tetragonal LaNiSiH (I4<sub>1</sub>md, tetragonal)
functional: PBE
volume: 15.6 Å³ per atom

cubic WB (Fm-3m, cubic)
functional: PBE
volume: 11.2 Å³ per atom
lab value: WB (I41/amd): volume = 10.27 Å³/atom (diffraction)

CsPbAs (P3m1)
functional: r2SCAN+rVV10
volume: 37.1 Å³ per atom

monoclinic Sc<sub>2</sub>Zr<sub>3</sub>Si<sub>4</sub> (P2<sub>1</sub>/c, monoclinic)
functional: PBE
volume: 18.5 Å³ per atom

monoclinic NaPH<sub>2</sub> (P2<sub>1</sub>/m, monoclinic)
functional: r²SCAN
volume: 15.4 Å³ per atom

VO (Cmcm)
functional: r2SCAN+U+rVV10
volume: 9.9 Å³ per atom
lab value: VO (Fm-3m): volume = 8.57 Å³/atom (diffraction)

orthorhombic Na<sub>3</sub>Zn<sub>2</sub>Bi<sub>3</sub> (Cmcm, orthorhombic)
functional: LDA
volume: 25.9 Å³ per atom

CoO(OH) (Pmn21)
functional: r²SCAN
volume: 6.8 Å³ per atom
lab value: CoO(OH) (P63/mmc): volume = 7.77 Å³/atom (diffraction)

Rb2MnICl3 (I4mm)
functional: r2SCAN+U
volume: 32.6 Å³ per atom

monoclinic LaZrF<sub>7</sub> (P2<sub>1</sub>, monoclinic)
functional: r2SCAN+rVV10
volume: 17.0 Å³ per atom

hexagonal LaHBr<sub>2</sub> (P6<sub>3</sub>/mmc, hexagonal)
functional: r2SCAN+rVV10
volume: 25.4 Å³ per atom

tetragonal Ni<sub>5</sub>Ge<sub>2</sub>B (I4/mcm, tetragonal)
functional: PBE
volume: 11.2 Å³ per atom

chalcopyrite-type AgFeS<sub>2</sub>
functional: r2SCAN+rVV10
volume: 20.4 Å³ per atom
lab value: volume = 20.62 Å³/atom (diffraction)

tetragonal Hf<sub>2</sub>Fe<sub>2</sub>SbTe (P-4m2, tetragonal)
functional: PBE
volume: 18.8 Å³ per atom

tetragonal Cs<sub>4</sub>Pu<sub>3</sub>O<sub>12</sub> (I4/mmm, tetragonal)
functional: r²SCAN
volume: 18.7 Å³ per atom

AgAsTeO6 (P312)
functional: r²SCAN
volume: 12.9 Å³ per atom

TaBe3 (R-3m)
functional: r²SCAN
volume: 10.4 Å³ per atom

TlPbLaSe6 (I422)
functional: r²SCAN
volume: 27.7 Å³ per atom

tetragonal HfO<sub>2</sub> (P4<sub>2</sub>/nmc, tetragonal)
functional: PBE0
volume: 11.1 Å³ per atom
lab value: HfO2 (P21/c): volume = 11.53 Å³/atom (diffraction)

triclinic Lu<sub>2</sub>Hf<sub>2</sub>O<sub>7</sub> (P1, triclinic)
functional: r²SCAN
volume: 12.4 Å³ per atom

orthorhombic MoMnSi (Cmcm, orthorhombic)
functional: r²SCAN
volume: 12.7 Å³ per atom

orthorhombic MnCrO<sub>3</sub> (Pna2<sub>1</sub>, orthorhombic)
functional: r2SCAN+U
volume: 9.7 Å³ per atom

orthorhombic PbHfS<sub>3</sub> (Pnma, orthorhombic)
functional: PBE
volume: 25.0 Å³ per atom
lab value: volume = 23.40 Å³/atom (diffraction)

orthorhombic TiNiAs (Pnma, orthorhombic)
functional: PBEsol
volume: 13.4 Å³ per atom